TiVGeSi$_3$ (C2, monoclinic), +0.8% uniaxial strain parallel to [001] by PET-MAD-S 1.6 (machine-learned potential) → atomic volume 13.7 A^3/atom
CdZnGe$_2$O$_6$ (R3, rhombohedral), at the lattice parameters of CdZnSn$_2$O$_6$ by GW (G₀W₀@PBE) → calculated bandgap 2.01 eV
TiO2 (Fm-3m), on the lattice of ZrO2 by r²SCAN → electron band mass 1.09 m₀; vs measured: unstrained TiO2 (anatase, I41/amd): electron mass = 1 m_e (approximate)
zinc-blende GaSb (F-43m) by HSE → calculated direct gap E$_g$,dir 0.295 eV; vs measured: band gap = 0.68 eV (300 K)
Li$_2$NaCrF$_6$ (Fm-3m, cubic) by GGA-PBE → crystallographic density D$_x$ 2.509 g/cm^3, mean nearest-neighbour distance 2.127 Å, cell length a 8.128 Å, mean distance d$_{avg}$ of the 12 nearest atoms from the Li site 2.876 Å
CdPbSSe (Pmm2) by PET-MAD-S 1.6 (machine-learned potential) → ΔH$_f$ -0.58 eV per atom
TaNbP$_2$ (Imm2, orthorhombic), (100) biaxial strain, ε = +1% by GGA-PBEsol → frequency of the lowest Γ-point optical mode (negative values denote imaginary frequencies) 159.1 cm-1
FeWSn$_2$ (P2$_1$, monoclinic) by SCAN (remark: doubtful: it includes the strain energy of another functional's geometry) → ΔH$_f$ 0.43 eV per atom
Ba2ZrTiO6 (Amm2), -3% biaxial strain in the (001) plane by GGA-PBEsol → cell length a 7.821 Å, lattice parameter b 5.657 Å, c 6.003 Å, crystallographic density D$_x$ 6.373 g/cm^3, mean nearest-neighbour distance 2.091 Å, shortest Ba–neighbor distance in the first coordination shell 2.751 Å
ZrTaCN (P4/mmm, tetragonal) by GGA-PBE → calculated bandgap 0.00 eV
SnGeS$_4$ (I-4, tetragonal), +0.8% uniaxial strain parallel to [100] by PBE0@PBE → calculated bandgap 3.78 eV
TlInP$_2$ (R3m, rhombohedral) by MACE-MPA-0 (machine-learned potential) → modulus of rigidity (Hill average) 20.77 GPa, aggregate Young's modulus Y (VRH) 56.19 GPa, elastic stiffness c11 95.33 GPa, elastic stiffness c12 49.20 GPa, elastic stiffness c13 45.34 GPa, elastic stiffness c33 101.4 GPa
In$_3$Ga$_2$AlSb$_6$ (C222, orthorhombic) by PET-OMAD-S (machine-learned potential) → Debye temperature Θ$_D$ from the average sound velocity 216.6 K
VIrSi2 (Pmc21), -3% biaxial strain in the (001) plane by r²SCAN → calculated bandgap 0.00 eV
TaReS3Se (P3m1) by PBE+D3(BJ) → density of electronic states g(E) within roughly 0.2 eV on either side of the Fermi level 0.675 states/eV per atom, spin polarisation of the electronic states near the Fermi level 19.10 %, maximum spin magnetic moment on a single atom 0.329 Bohr magnetons
natrite (disodium carbonate), +3% uniaxial strain parallel to [001] by GGA-PBEsol (remark: without LO-TO splitting) → ω$_{max}$(Γ) 1435 cm-1; vs measured: Na2CO3 (C2/m): highest zone-centre phonon = 1425 cm⁻¹ (film, 80 K, infrared absorption)